First-principles data

CeSn (space group P63/mmc)
functional: WC
calculated VBM–CBM gap: 0.00 eV

BaGd2S3 (space group C2/m), on the lattice of BaGd2Se3
functional: HISS
calculated VBM–CBM gap: 0.00 eV

CdHg2ZnTe4 (space group R3m)
functional: GW (G0W0 from r2SCAN)
calculated VBM–CBM gap: 0.69 eV

NaP3O8 (space group C2/m), [001] axis strained by -3%, remaining dimensions unchanged
functional: DFT-PBEsol
calculated VBM–CBM gap: 4.53 eV

cesium tellurium iodide (Cs2TeI6) (space group Fm-3m)
functional: MS-PBEl
calculated VBM–CBM gap: 1.89 eV
observed: optical gap = 1.52 eV (optical)

AgCdAlTe3 (space group Cm), under biaxial strain of -0.8% in the (001) plane
functional: MS2
calculated VBM–CBM gap: 0.77 eV

Cd7BeS6Se2 (space group P3m1), under biaxial strain of +2% in the (11-20) plane
functional: DFT-HSE06
calculated VBM–CBM gap: 1.45 eV

BF2 (space group P21/c)
functional: r2SCAN+D3(BJ)
calculated VBM–CBM gap: 5.57 eV

C20H10F8O4 (space group P-1)
functional: HSE06+D3(BJ)
calculated VBM–CBM gap: 3.26 eV

Sb4SeTe5 (space group Imm2)
functional: PBEsol+D3(BJ)
calculated VBM–CBM gap: 0.00 eV

Sc5Ag4In (space group P4/mmm), under biaxial strain of +2.25% in the (001) plane
functional: WC
calculated VBM–CBM gap: 0.00 eV

Ba3N2 (space group P-3m1)
functional: DFT-PBEsol
calculated VBM–CBM gap: 0.00 eV

SrHSeBr (space group Cmc21), keeping the BaHSeBr lattice
functional: r2SCANh
calculated VBM–CBM gap: 4.09 eV

Si13C (space group I-4m2)
functional: DFT (LDA)
calculated VBM–CBM gap: 0.00 eV

cobalt carbodiimide (CoCN2) (space group P63/mmc)
functional: OFR2
calculated VBM–CBM gap: 0.00 eV

Co3Al2 (space group R-3m)
functional: v2-sregTM
calculated VBM–CBM gap: 0.00 eV